{"compound": "Hf2ZrC3", "space_group": "P-3m1", "method": "DFT (PBEsol)", "formation energy per atom [eV per atom]": -0.98}
{"compound": "beta-cristobalite SiO2(110) surface", "space_group": "I-42d, no. 122", "system": "10.6 Å thick layer", "method": "PET-OMat-S (machine-learned potential)", "surface energy γ [J/m2]": 1.90, "lab value": "SiO2 (amorphous): mean surface energy 0.259 J/m² (296 K, heat of solution)"}
{"compound": "ordered Al0.125Ga0.875N", "space_group": "P3m1, no. 156", "method": "DFT (PBE)", "remark": "doubtful: it includes the strain energy of another functional's geometry", "formation energy per atom [eV per atom]": -0.70}
{"compound": "GaSe(10-10) surface", "space_group": "P63/mmc, no. 194", "system": "9.8 Å thick layer", "method": "DFT (PBE)", "DOS near EF (about ±0.2 eV) [states/eV per atom]": 0.308}
{"compound": "Cd2HgSTe2", "space_group": "Imm2", "system": "(010) surface, 8.9 Å film", "method": "DFT-LDA", "computed band gap Eg [eV]": 0.93}
{"compound": "B31 NiSi", "system": "aluminum incorporated on the silicon sublattice, substituted fraction x = 1/16", "method": "DFT-LDA", "remark": "doubtful: it includes the strain energy of another functional's geometry", "substitution energy E_sub [eV]": 0.03}
{"compound": "Ge2N2O(010) surface", "space_group": "Cmc21, no. 36", "system": "11.7 Å thick layer", "method": "DFT-LDA", "electron affinity (EA) [eV]": 5.26}
{"compound": "CoCu3(001) surface", "space_group": "Cmcm, no. 63", "system": "3.5 Å thick layer", "method": "MEAM (force field)", "surface energy γ [J/m2]": 1.46}
{"compound": "HfSnO4(110) surface", "space_group": "I41md, no. 109", "system": "7.2 Å thick layer", "method": "HSE06@PBE", "electron affinity (EA) [eV]": 4.96}
{"compound": "RuCoIrNiSi8", "space_group": "P2/m", "method": "DFT (PBEsol)", "remark": "doubtful: it includes the strain energy of another functional's geometry", "ΔH_mix relative to RuCo2NiSi8 (P2/m) and RuIr2NiSi8 (P2/m) [meV atom⁻¹]": -3.362}
{"compound": "AuCuIn(001) surface", "space_group": "Cmcm, no. 63", "system": "9.1 Å thick layer", "method": "SevenNet-l3i5 (machine-learned potential)", "surface energy γ [J/m2]": 0.74}
{"compound": "Nb3TiO8", "space_group": "Cmmm, no. 65", "method": "r2SCAN meta-GGA", "formation energy per atom [eV per atom]": -2.90}
{"compound": "ilmenite-type MnNiO3", "system": "neutral oxygen self-interstitial, 40 atoms/cell", "method": "HSEsol", "computed width of the largest electronic gap close to EF [eV]": 2.845, "computed HOMO-LUMO gap [eV]": 2.845, "net magnetic moment of the simulation cell (spin only) [μB]": 8, "largest atomic spin magnetic moment [μB]": 2.571, "lab value": "MnNiO3 (rhombohedral, R-3): band gap 2.2 eV (nanostructure, UV-visible absorption)"}
{"compound": "Cs2AgTiF6", "space_group": "Fm-3m", "method": "DFT (PBE)", "largest atomic spin magnetic moment [μB]": 0.889}
{"compound": "ordered Al0.75In0.25N", "space_group": "Pmmm, no. 47", "method": "MACE-MPA-0+D3(BJ) (machine-learned potential)", "volume [Å^3/atom]": 9.5}
{"compound": "Hf5Zr2N7", "space_group": "R-3m, no. 166", "system": "lead incorporated on the hafnium sublattice (site 2 of 3), x_Pb = 20%", "method": "optB86b-vdW", "DOS near EF (about ±0.4 eV) [states/eV per atom]": 0.216}
{"compound": "D019 MoCo3", "space_group": "P63/mmc", "system": "(10-10) surface, 8.8 Å film", "method": "DFT (PBE)", "DOS near EF (about ±0.2 eV) [states/eV per atom]": 0.918, "spin polarization near EF [%]": -40.94, "largest atomic spin magnetic moment [μB]": 1.422}
{"compound": "alpha-V2O5(010) surface", "system": "17.5 Å thick layer", "method": "PBE+U", "E_vac − E_VBM [eV]": 6.58}
{"compound": "Si3CGe2", "space_group": "I-4m2, no. 119", "system": "neutral carbon on the germanium site, 30 atoms/cell", "method": "DFT (PBE)", "DOS near EF (about ±0.4 eV) [states/eV per atom]": 0.099}
{"compound": "ordered Hg0.5Zn0.5Te(11-20) surface", "space_group": "P3m1, no. 156", "system": "9.0 Å thick layer", "method": "DFT (PBE)", "surface energy γ [J/m2]": 0.10}
{"compound": "ScGaIn2O6", "space_group": "R3", "method": "DFT (PBE)", "relative permittivity εr (electronic contribution, averaged over directions)": 4.806, "directionally averaged long-wavelength refractive index": 2.192, "linear birefringence (e-ray index minus o-ray index)": -0.072}
{"compound": "SiGe", "space_group": "Pm", "system": "neutral H interstitial, 32-atom cell, Si-rich", "method": "DFT (PBEsol)", "E_form [eV]": 1.35}
{"compound": "AuYS2(11-20) surface", "space_group": "P3m1, no. 156", "system": "4.4 Å thick layer", "method": "DFT (PBE)", "film thickness (nucleus to nucleus) [angstrom]": 2.764}
{"compound": "Sc7Cl10", "space_group": "C2/m, no. 12", "system": "oxygen incorporated on the chlorine sublattice (site 2 of 5), substituted fraction x = 1/20", "method": "SevenNet-l3i5 (machine-learned potential)", "substitution energy E_sub [eV]": -2.34}
{"compound": "zinc-blende CdSe", "system": "neutral oxygen at an interstitial site, supercell of 32 atoms, under cadmium-rich conditions", "method": "RPBE", "remark": "doubtful: it includes the strain energy of another functional's geometry", "E_form [eV]": 0.49}
{"compound": "ordered In0.4Ga0.6Sb(100) surface", "space_group": "Imm2, no. 44", "system": "4.4 Å thick layer", "method": "HSE06 hybrid DFT", "electron affinity (EA) [eV]": 3.66}
{"compound": "Co2ZrSi2", "space_group": "I4/mmm, no. 139", "system": "aluminum incorporated on the silicon sublattice, substituted fraction x = 1/10", "method": "DFT (PBEsol)", "length of lattice vector a [angstrom]": 3.720, "unit-cell edge length c [angstrom]": 9.599, "mean dopant–neighbour distance over the 5 closest atoms [angstrom]": 2.301, "volumetric strain based on volume per atom [%]": 1.004}
{"compound": "In4PSb2As", "space_group": "Pm", "method": "PW91", "remark": "doubtful: it includes the strain energy of another functional's geometry", "formation energy per atom [eV per atom]": -0.16}
{"compound": "BiInI2Br4", "space_group": "P1", "system": "sheet, 1 layer", "method": "DFT-LDA", "computed band gap Eg [eV]": 2.04}
{"compound": "MgTe", "space_group": "Fm-3m, no. 225", "system": "neutral vacant tellurium site, 54 atoms/cell", "method": "DFT (PBE)", "avg. 1NN radial relaxation around the defect (+ outward, − inward) [angstrom]": 0.161, "maximum host-atom displacement [angstrom]": 0.161}
{"compound": "monoclinic GaTe", "space_group": "C2/m", "system": "sheet, 2 layers", "method": "SevenNet-0+D3(BJ) (machine-learned potential)", "cleavage energy Ecl [J/m2]": 0.32}
{"compound": "IrCo2", "space_group": "P-3m1, no. 164", "method": "r2SCAN meta-GGA", "magnetic moment per atom [Bohr magnetons per atom]": 1.51}